the (010) K2PbSeTe surface in #11 (9.0 Å film) was studied in TASK, where its calculated electronic band gap equals 2.83 eV.
The point defect Be(Al) (site 2 of 2) in D022 NbAl3 (1 in 27) was studied in r2SCAN meta-GGA, where its substitutional energy equals 0.86 eV.
The point defect Lu(Ti) in antiferrodistortive SrTiO3 (1 in 8) was studied in HSE06 hybrid DFT, where its calculated maximum gap around the Fermi energy equals 3.124 eV, its calculated HOMO-LUMO gap equals 0.000 eV and its largest local spin magnetic moment μ_spin equals 0.092 μB. Experiment gives SrTiO3 (perovskite, I4/mcm) a band gap of 3.25 eV (single crystal, 8 K, time-gated photoluminescence).
Within HSE06 hybrid DFT, S substituting for O in ferroelectric LiTaO3 in R3c (1 in 24) is found to have a substitutional energy of 4.44 eV.
The point defect Vac(S)[0] in Hf4SeS in #187 (24-atom cell, from the pure elements) was studied in SevenNet-l3i5 (machine-learned potential), where its defect formation energy equals 4.24 eV.
Within vdW-DF2, the point defect Au(Y)[0] in Y2Pt3AuAl4 in #115 (30-atom cell) is found to have an electronic DOS in a window of about ±0.4 eV centered on the Fermi energy of 0.542 states/eV per atom.
Within DFT (PBEsol), the (110) Cr8Co surface in #139 (11.9 Å film) (remark: doubtful) is found to have a magnetic moment per atom of 0.28 Bohr magnetons per atom.
A (010) film of SrMg5In6 (about 7 Å thick ({110} on the underlying tetragonal axes), with Al for the outermost In) was studied in r2SCAN meta-GGA, where its work function equals 3.79 eV.
The point defect H(i)[0] in Pd2AuIn in #123 (32-atom cell, from the pure elements) was studied in r²SCAN+SOC (remark: doubtful: it includes the strain energy of another functional's geometry), where its defect formation energy equals 0.36 eV.
The point defect Zn(Na) (site 2 of 2) in KNa2BiBr6 in #146 (1 in 6) was studied in r²SCAN+D4, where its total spin moment per cell equals 1 μB and its largest local spin magnetic moment μ_spin equals 0.371 μB.
Within SG4, the point defect Te(B) in AlB2-type TaB2 in #191 (1 in 16) is found to have a substitutional energy of 10.57 eV.
Within HISS, the (110) Y4Ag3Zn surface in #123 (5.0 Å film) is found to have a work function of 3.35 eV.
Within r2SCAN meta-GGA, the point defect Cs(Rb) in RbGaH2 in #62 (1 in 16) is found to have a lattice parameter a of 7.507 Å, a unit cell dimension b of 4.488 Å, a c-axis lattice parameter of 9.506 Å, an average of the 8 shortest interatomic distances from the doping site of 3.104 Å and a ΔV_atom/V_atom of 0.870 %.
A neutral Pd vacancy in Ca2Pd3Si in R-3m (24-atom cell) was studied in HSE06 hybrid DFT, where its electronic DOS in a window of about ±0.4 eV centered on the Fermi energy equals 0.244 states/eV per atom.
Within DFT-LDA, a two-dimensional (2D) nanosheet of SnGeS3 in #14 (2 layers) is found to have a cleavage energy Ecl of 0.35 J m-2.
The point defect Vac(Ir)[0] in Sc3Ir2Sn in #123 (24-atom cell, from the pure elements) was studied in optPBE-vdW (remark: doubtful: it includes the strain energy of another functional's geometry), where its defect formation energy equals 2.53 eV.
The point defect Se(Te) in K2TeBr4I2 in #87 (1 in 4) was studied in HSE06 hybrid DFT (remark: doubtful: it includes the strain energy of another functional's geometry), where its substitutional energy equals 1.35 eV.
the (010) GaAl4PAs4 surface in #8 (4.0 Å film) was studied in HSE06 hybrid DFT, where its average nearest-neighbor distance ⟨dNN⟩ equals 2.356 Å, its slab thickness d between the centres of the outermost atoms equals 2.603 Å and its separation of the closest pair of atoms equals 2.286 Å.
Within PET-OMAD-S (machine-learned potential), Zr2Ta3Ge4 in P21/c is found to have a K0 of 159 GPa.
Within r2SCAN meta-GGA, the point defect In(Si) (site 1 of 2) in GeSi2N4 in #11 (1 in 8) is found to have a lattice parameter a of 7.835 Å, a unit cell dimension b of 3.016 Å, a c-axis lattice parameter of 7.813 Å, an average of the 4 shortest interatomic distances from the doping site of 2.030 Å and a ΔV_atom/V_atom of 4.823 %.
the (10-10) TiSiO4 surface in #186 (4.8 Å film) was studied in r²SCAN+rVV10, where its IP equals 6.42 eV.
Within vdW-DF-cx, a neutral Sn-on-Pt antisite in Ta6PtSn in Pm-3 (32-atom cell, from the pure elements) (remark: doubtful: it includes the strain energy of another functional's geometry) is found to have a defect formation energy of 1.10 eV.
Within vdW-DF3-opt1, Sn3SSe5 in #157 is found to have an enthalpy of formation of -0.39 eV atom⁻¹.
Within r2SCAN meta-GGA, a thin film exposing the (001) face of TaNb11 (about 15 Å thick) is found to have an electronic DOS in a window of about ±0.2 eV centered on the Fermi energy of 0.988 states/eV per atom.
Within r²SCAN+SOC, the point defect As(P) in Sr4PSe2 in #63 (1 in 6) is found to have an electronic DOS in a window of about ±0.4 eV centered on the Fermi energy of 0.413 states/eV per atom.
the (101) PdAg4Zn5 surface in #123 (6.0 Å film) was studied in r2SCAN meta-GGA, where its specific surface energy equals 1.18 J m-2.
Within HSE06 hybrid DFT, a neutral C interstitial in Ca2PtNi3 in R-3m (24-atom cell) is found to have an electronic DOS in a window of about ±0.4 eV centered on the Fermi energy of 0.455 states/eV per atom.
the (110) MgCuP surface in #216 (8.2 Å film) was studied in HSE06 hybrid DFT, where its conduction band minimum below the vacuum level equals 2.88 eV.
Mg3Ge2 in #96 was studied in HSE06 hybrid DFT, where its electronic DOS in a window of about ±0.4 eV centered on the Fermi energy equals 0.239 states/eV per atom.
Within r2SCAN meta-GGA, the point defect Cd(Ni) in wolframite-type NiMoO4 (1 in 4) (remark: not the ground state) is found to have a total spin moment per cell of 6 μB and a largest local spin magnetic moment μ_spin of 1.669 μB.
VOF3 in P21/c was studied in HSE06+D3(BJ), where its calculated smallest valence-to-conduction band gap at the same k-point equals 5.455 eV.
Hf3Zn3N in #227 was studied in r²SCAN+SOC (remark: doubtful: it includes the strain energy of another functional's geometry), where its enthalpy of formation equals -0.79 eV atom⁻¹.